With GGA-PBE, we obtain for a (001)-oriented surface of rock-salt hafnium nitride in Fm$\bar{3}$m (6.8 Å thick film) a surface formation energy of 1.43 J/m2.
With rSCAN, we obtain for ordered Hf$_{0.25}$Zr$_{0.5}$Ti$_{0.25}$N in P2/m (biaxially strained by +1.2% in the (001) plane, i.e. {0001} in hexagonal notation) an electronic density of states near the Fermi level (within about 0.4 eV) of 0.364 states/eV per atom.
Calculations on a (010)-oriented surface of Pb$_2$S$_2$SeSn in Cm (6.4 Å thick film) with r²SCAN (remark: doubtful: it includes the strain energy of another functional's geometry) yield a surface formation energy of 0.43 J/m2.
Calculations on the (110) surface of WGeSi in I4mm (11.6 Å film) with r²SCAN yield an electronic density of states near the Fermi level (within about 0.2 eV) of 0.540 states/eV per atom.
Calculations on a (111)-oriented surface of diamond-cubic germanium in Fd$\bar{3}$m (13.1-Å-thick slab passivated with hydrogen) with r²SCAN yield an ionisation energy of 4.57 eV.
Calculations on cesium magnesium chloride in P6$_3$/mmc with GGA-PBEsol yield a lattice constant a of 7.199 angstrom, a unit-cell parameter c of 6.141 angstrom, a crystal density of 3.176 g cm⁻³, a mean distance to the closest neighbouring atom of 2.712 angstrom and a shortest interatomic distance d$_{min}$ of 2.490 angstrom. In experiments on it, a = 7.26, c = 6.18 Å (single crystal, single-crystal X-ray diffraction) and the density is 3.09 g/cm³ (hexagonal, CsNiCl3 type, single crystal, X-ray density).
With GGA-PBEsol, we obtain for the Nb-Co-Pb compound NbCoPb in F$\bar{4}$3m a lattice constant a of 5.976 angstrom, a crystal density of 11.18 g cm⁻³, a mean distance to the closest neighbouring atom of 2.588 angstrom and a shortest interatomic distance d$_{min}$ of 2.588 angstrom.
With r2SCAN+D3(BJ), we obtain for an isolated sheet of ordered W$_{0.5}$Mo$_{0.5}$Te$_2$ in Cm (4 ML) a cleavage energy of 0.44 J/m2.